| Crystal | Space group | Case | Functional | Remark | Result | measured |
|---|---|---|---|---|---|---|
| Ti3Mg5 | Pmmm | - | HSE06 | doubtful: it relaxed to a cell whose proportions differ from the given one's by over 8%; without LO-TO splitting | highest Γ-point phonon frequency 310 cm⁻¹ | - |
| tetragonal KNbO3 | - | - | AM05 | - | lowest zone-center optical phonon frequency (negative if imaginary) -123.5 cm⁻¹ | - |
| KAlPH | P63mc | - | AM05 | - | V/N 20.3 Å^3/atom | - |
| SrMnGe | P4/nmm | - | PBEsol | doubtful: the run may have ended in a false, metastable or unconverged electronic or spin state | lowest zone-center optical phonon frequency (negative if imaginary) 83.06 cm⁻¹ | - |
| Co2MnFe | P4/mmm | - | HSE06 | doubtful | CoFe–CoMn mixing energy (Pm-3m endmembers as reference) -18.63 meV atom⁻¹ | - |
| SrPtZn2 | R3m | - | PBEsol | - | V/N 21.9 Å^3/atom | - |
| ScWN3 | Pm | - | PBEsol | - | enthalpy of formation -1.05 eV/atom | - |
| M-YTaO4 | C2/c | - | MS0 | - | V/N 12.4 Å^3/atom | YTaO4 (P2/c): volume = 12.22 Å³/atom (diffraction) |
| karelianite (V2O3) | - | +2.4% uniaxial strain along [0001] | HSE06 | - | maximum spin magnetic moment on a single atom 1.676 μB; ΔE vs. the undeformed cell 4.922 meV atom⁻¹; uniaxial stress (+ tensile, − compressive) 6.497 GPa | unstrained V2O3 (R-3c): ordered moment = 1.2 μB (for V) |
| Nb2Mo3N5 | P-6m2 | on the lattice of W2Mo3N5 | HSE06 | - | calculated bandgap energy 0.00 eV | - |
| Cs2ZrCl6 | P-3m1 | - | r2SCAN+D3(BJ)+SOC | doubtful | conduction-band effective mass 2.70 mₑ | - |
| SrPt5 | P6/mmm | - | LDA | without LO-TO splitting | highest Γ-point phonon frequency 223 cm⁻¹ | - |